First-principles data

WTiSe₄ (P-6m2, hexagonal); LAK (remark: doubtful: it includes the strain energy of another functional's geometry); energy of formation: -0.7 eV/atom
Ag₂PbGeTe₄ (Ama2, orthorhombic), biaxially strained by -2.4% in the (001) plane; HSE06@PBE; calculated band gap: 0.9 eV
NbN (Fm-3m), on the lattice of ZrN; PBEsol; mean distance to the nearest neighbour: 2.276 Å; mean distance from the Nb site to its 6 nearest neighbours: 2.276 Å
Cs4H4Se3SO16 (P1), +6.75% shear strain between [100] and [010]; PBEsol; energy relative to the unstrained cell: 1.127 meV/atom; shear stress: 0.319 GPa
CoPtPdNi (Pmmm, orthorhombic); EAM (force field); volume: 13 Å³/atom
CaLaAlO₄ (I4mm, tetragonal), biaxially strained by +3% in the (110) plane; PBE; volume: 13 Å³/atom
InSb3S6 (R3m), +2.25% shear strain between [11-20] and [1-100]; PBE+D3(BJ); mean electron mass: 0.23 m_e
Sc₂PCl₃ (P4/mmm, tetragonal), +1.5% uniaxial deformation along [110]; PW91; density of states within about 0.2 eV of the Fermi level: 0.365 states/eV per atom; energy relative to the unstrained cell: 1.612 meV/atom; uniaxial stress, positive in tension: 1.434 GPa
ZrSnS₂Se₂, 2D sheet, -1.5% equibiaxial in-plane strain; RPBE (remark: doubtful); work function: 5.7 eV
hcp Ag (P63/mmc), started as hcp; PBEsol; volume: 17 Å³/atom; vs measured: volume 17.81 Å³/atom (diffraction)
Sn₂SeO₃ (R-3m, rhombohedral); WC; mean electron mass: 0.25 m_e
ordered W₀.₅Mo₀.₅O₃ (P2₁, monoclinic), +3% uniaxial deformation along [100]; HSE06@PBE; calculated smallest direct gap: 2.808 eV
wurtzite ZnO (P63mc), +2.4% uniaxial strain along [0001]; PBE; volume: 13 Å³/atom; vs measured: unstrained ZnO (P63mc): volume 11.90 Å³/atom (293 K, diffraction)
YInN2 (Pmmn); PBEsol; density: 7.180 g/cm³; mean distance to the nearest neighbour: 2.345 Å
Ba₃Sn₂TiO₉ (P4/mmm, tetragonal); HSE06; calculated band gap: 3.0 eV
PtNi₂TeO₆ (R3, rhombohedral), -2.4% uniaxial deformation along [11-20]; PBE; largest spin moment on one atom: 1.544 μB; energy relative to the unstrained cell: 2.517 meV/atom; uniaxial stress, positive in tension: -2.776 GPa
Nb₄RuAlC₂ (P-3m1, trigonal), +6.75% shear deformation between [0001] and [11-20]; r2SCAN; density of states within about 0.4 eV of the Fermi level: 0.432 states/eV per atom; energy relative to the unstrained cell: 13.63 meV/atom; shear stress: 3.939 GPa
Ge₂PBr, 2D sheet, uniaxial Δa/a0 = -2.4%, with a the shortest lattice vector; PBE; lattice constant a: 3.690 Å; lattice constant b: 4.648 Å; mean distance to the nearest neighbour: 2.501 Å; height between the outermost atoms: 8.711 Å; shortest distance from P to its first shell of neighbours: 2.418 Å; longest distance from P to its first shell of neighbours: 2.494 Å
ordered W₀.₅Mo₀.₅SSe (P3m1, trigonal), biaxially strained by +0.75% in the (0001) plane; GFN1-xTB (tight binding); calculated smallest direct gap: 1.162 eV; vs measured: W0.5Mo0.5SSe (alloy, P63/mmc): optical gap 1.74 eV (nanostructure, UV-Vis absorbance)
ordered Cd₀.₅Zn₀.₅Se (P3m1, trigonal); PBE; shear modulus (Hill average): 18.82 GPa; Young's modulus (Hill average): 50.04 GPa; elastic constant C11: 72.92 GPa; elastic constant C12: 37.82 GPa; elastic constant C13: 31.90 GPa
cubic HfO2 (Fm-3m); PBE; bulk modulus: 252 GPa; vs measured: HfO2 (PbCl2 type, Pnma): bulk modulus 340 GPa
beta-lithium nitride, under biaxial strain of +2.25% in the (10-10) plane, other dimensions fixed; PBE; calculated smallest direct gap: 2.208 eV
ordered Na₀.₈Li₀.₂Br (I4/mmm, tetragonal), +1% uniaxial deformation along [001], cell otherwise fixed; RPBE+D3; calculated band gap: 4.3 eV
ordered Sc₀.₅In₀.₅N (P4/mmm, tetragonal), in the unit cell of ScGaN₂; PBEsol; mean distance to the nearest neighbour: 2.179 Å; mean distance from the In site to its 6 nearest neighbours: 2.185 Å